When Cd2O3H2 (P-3m1, trigonal) is calculated with r2SCAN+D4, the shear modulus is 21 GPa and the elastic modulus is 56 GPa.
We ran DFT-r2SCAN on NiCu7 (R-3m) and found that its formation enthalpy is 0.01 eV/atom.
We ran DFT-r2SCAN on A15 OsMo3 and found that its net spin moment is 0.00 Bohr magnetons per atom.
We ran DFT-r2SCAN on the (10-1) facet of OsTh3Te2 (C2/m, monoclinic) and found that its γ_surf is 0.80 J m-2.
We ran DFT-r2SCAN on the (011) facet of Bi3SbO7 (Cmcm, orthorhombic) and found that its γ_surf is 0.69 J m-2.
When YTlTe4 (P4/nbm, tetragonal) is calculated with DFT-r2SCAN, the ρ_calc is 6.57 g cm⁻³, the energy relative to competing phases is 17 meV per atom and the cohesive energy is 3.37 eV/atom.
When Ba2TeBr2 (P-3m1, trigonal) is calculated with r2SCAN+rVV10, the cell volume per atom is 39.7 Å^3/atom.
When the (201) facet of CrGaO3 (C2/c, monoclinic) is calculated with DFT-r2SCAN, the γ_surf is 1.37 J m-2.
When the (10-12) facet of NbZr2C3 (P-3m1, trigonal) is calculated with DFT-r2SCAN, the γ_surf is 1.57 J m-2.
When Zr2BaO5 (C2/m, monoclinic) is calculated with DFT-r2SCAN, the compression modulus is 126 GPa.
When AuGd (Cmcm, orthorhombic) is calculated with DFT-r2SCAN, the net spin moment is 0.00 Bohr magnetons per atom.
When Nb5Ge4 (Pnma) is calculated with DFT-PBEsol, the net spin moment is 0.00 Bohr magnetons per atom.
When MoGd2O6 (C2/c, monoclinic) is calculated with Boltzmann equation in the hybrid HSE06, the fractional contribution of the wave-like channel to κph at T = 300 K (BTE, HSE06 force constants) is 23.00 % and the phonon ⟨Γ/ω⟩ at 300 K (HSE06, BTE) is 2.70 %.
We ran isotropic Eliashberg theory in r2SCAN on BeHo5S4 (I4/m, tetragonal) and found that its r2SCAN-based critical temperature within the isotropic Migdal–Eliashberg formalism is 0.0 K.
When MnPtZn2 (Pmmn) is calculated with Meep, on r2SCAN, the dense-line contrast of the mask is 93.6 % and the mask-induced best-focus difference between two pitches is 9.5 nm.
We ran DFT-r2SCAN on Pd4Cu5Al (P-1) and found that its transport spin polarisation Pt (negative for minority spin) is 0.00 %, its smallest principal value of the plasma frequency tensor is 5.18 eV, its maximum directional plasma frequency ωp,max is 6.91 eV, its bulk resistivity times mean free path, ρ0λ is 11.9 10⁻¹⁶ Ω m², its ρλ figure of merit along the optimum axis is 8.9 10⁻¹⁶ Ω m² and its resistivity times electron mean free path along the axis where the product is largest is 14.8 10⁻¹⁶ Ω m².
When Bi3SbTe6 (P2_1/m, monoclinic) is calculated with r2SCAN+rVV10, the ρ_calc is 7.04 g cm⁻³, the energy relative to competing phases is 43 meV per atom and the cohesive energy is 2.71 eV/atom.
When Sn4La3 (Cmcm, orthorhombic) is calculated with r2SCAN+rVV10, the ρ_calc is 6.82 g cm⁻³, the energy relative to competing phases is 2 meV per atom, the cohesive energy is 4.65 eV/atom and the D(EF) is 0.40 per eV per atom.
When AlCd2CuS4 (I-4, tetragonal) is calculated with r2SCAN+rVV10, the pressure coefficient of the mean refractive index is -1.26 10⁻³ per GPa, the maximum stress-optic coefficient is 31.25 per TPa, the maximum acousto-optic figure of merit M2 for longitudinal waves is 8.32 10⁻¹⁵ s³/kg and the highest value of the Brillouin figure n⁷p²/(ρv) is 112 10⁻⁹ m² s/kg.
We ran r2SCAN+rVV10 on Sr8PdN4 (R-3m) and found that its compression modulus is 34 GPa.
Experimentally, MgGeO3 (R-3) has a volume of 9.67 Å³/atom (diffraction). We ran DFT-r2SCAN on ilmenite-type MgGeO3 (R-3) (no spin) and found that its cell volume per atom is 9.7 Å^3/atom.
We ran DFT-r2SCAN on the (201) facet of RhFeMn6 (P4/mmm, tetragonal) and found that its workfunction is 4.57 eV.
In the lab, Mg3V2O8 (Cmce) shows an optical gap of 3.85 eV (fundamental absorption boundary, optical absorption). When Mg3V2O8 (Cmce) is calculated with DFT-r2SCAN, the calculated smallest direct gap is 3.70 eV.
We ran r2SCAN+rVV10 on Rb2HgAsI6 (Fm-3m) and found that its transport spin polarisation Pt (negative for minority spin) is 0.00 %, its rms electron velocity at the Fermi level is 7.57 10⁵ m/s, its smallest principal value of the plasma frequency tensor is 2.77 eV, its bulk resistivity times mean free path, ρ0λ is 51.1 10⁻¹⁶ Ω m², its ρλ figure of merit along the optimum axis is 51.1 10⁻¹⁶ Ω m² and its resistivity times electron mean free path along the axis where the product is largest is 51.1 10⁻¹⁶ Ω m².